Calculated properties

With rMS-RPBEl, we obtain for SnVW₂Te₈ (P3m1) a net magnetization of 0.1 Bohr magnetons per atom.
With r²SCAN, we obtain for HfZnCdSe₄ (I4̄) an electron effective mass of 0.54 m₀.
With PET-OMat-S (machine-learned potential), we obtain for PdNbTa (P4/nmm) (-1.5% biaxial strain parallel to (001)) an atomic volume of 17 Å³/atom.
Calculations on Co₂RuNb (Amm2) with r2SCAN-L (remark: doubtful: it includes the strain energy of another functional's geometry) yield a formation energy per atom of -0.1 eV per atom.
With PET-MAD-S 1.6 (machine-learned potential), we obtain for ZnGeSe (P3m1) a formation energy per atom of 0.0 eV per atom.
Calculations on Ti2FeIr2PdZn2 (P-4m2) with PET-OMat-S (machine-learned potential) yield a formation energy per atom of -0.6 eV per atom.
Calculations on Ga₂Mn₂Y₂Ge (C2/m) with PET-OMat-S (machine-learned potential) yield a bulk elastic modulus of 75 GPa.
Calculations on Rb₂GeBr₃Cl₂I (P1) with PET-MAD-S 1.6 (machine-learned potential) yield an atomic volume of 33 Å³/atom.
Calculations on La3Ga5SnO14 (P321) with r²SCAN yield an atomic volume of 13 Å³/atom. In experiments on it, the volume is 13.19 Å³/atom (diffraction).
With GAM, we obtain for TaNb4Mo5 (P4/mmm) (remark: doubtful) a density of states N(E) averaged over approximately EF ± 0.2 eV of 0.787 states/eV per atom.
With PBEsol+DMFT, we obtain for HfMn3Ga8 (P3m1) a highest long-lived on-site d-electron moment in the paramagnetic (PM) phase of 3.642 Bohr magnetons and a largest instantaneous d-shell magnetic moment of 3.764 Bohr magnetons.
Calculations on Ni₅Ba₆O₁₅ (R32) (+1% biaxial strain parallel to (101̄0)) with PET-OMat-S (machine-learned potential) yield an E_strain of 1.643 meV per atom and an average in-plane stress (σxx + σyy)/2 (tensile > 0) of 1.834 GPa.
Calculations on gadolinium aluminum garnet (Al₅Gd₃O₁₂) with r²SCAN yield a bulk elastic modulus of 185 GPa.
Calculations on Ti3Ru (Fm-3m) (at 2.5 GPa) with SCAN yield a net magnetization of 0.7 Bohr magnetons per atom.
Calculations on TiTaSi (P6̄2m) with OFR2 yield a formation energy per atom of -0.6 eV per atom.
With r2SCAN+SOC, we obtain for CoAg3 (Pm-3m) a density of states N(E) averaged over approximately EF ± 0.2 eV of 0.302 states/eV per atom, a maximum spin magnetic moment on a single atom of 1.993 Bohr magnetons and a highest atom-resolved orbital moment mL in absolute value of 0.075 Bohr magnetons.
With GGA-PBEsol, we obtain for NiPtCo₆ (C2/m) (+2.4% uniaxial deformation along [100]) a unit cell dimension a of 8.080 angstrom, a lattice parameter b of 3.500 angstrom, a unit-cell parameter c of 7.091 angstrom, a ρ of 11.28 g/cc, a mean nearest-neighbor separation of 2.438 angstrom and a minimum first-shell coordination distance d_min of Ni of 2.437 angstrom.
With r²SCAN, we obtain for Cu₃AgRh₂ (P4/mmm) a ρ of 10.48 g/cc, a mean nearest-neighbor separation of 2.614 angstrom, a unit cell dimension a of 2.720 angstrom, a unit-cell parameter c of 10.80 angstrom and an average distance from the Rh site to its 12 nearest neighbors of 2.636 angstrom.
With HSE, we obtain for SiTe₂ (Pa3̄) (+1.6% uniaxial deformation along [111]) a density of states N(E) averaged over approximately EF ± 0.4 eV of 0.478 states/eV per atom.
With r²SCAN, we obtain for Mn₂WGe (P4/mmm) (+1.5% biaxial strain parallel to (001)) a power reflection coefficient at 589 nm of 63.61 %, an index of refraction n for 589 nm light of 4.525, a k (589 nm) of 4.384, an index of refraction n for 193 nm light of 1.583 and a k (193 nm) of 2.949.
Calculations on Al₃Co₄Ta (I4/mmm) with WC yield a density of states N(E) averaged over approximately EF ± 0.2 eV of 0.369 states/eV per atom, a spin polarization near EF of 51.18 % and a maximum spin magnetic moment on a single atom of 0.584 Bohr magnetons.
With HSE, we obtain for RbSiTe₂ (I4/mcm) a density of states N(E) averaged over approximately EF ± 0.2 eV of 0.244 states/eV per atom.
Calculations on Bi₂CuLiO₂S₂ (P4̄m2) with N12-SX yield a calculated minimum direct band gap of 1.799 eV and a median photon energy of the optical transitions of 5.846 eV.
With MS1, we obtain for Hf₂Ta₅ (I4/mmm) a density of states N(E) averaged over approximately EF ± 0.2 eV of 1.442 states/eV per atom.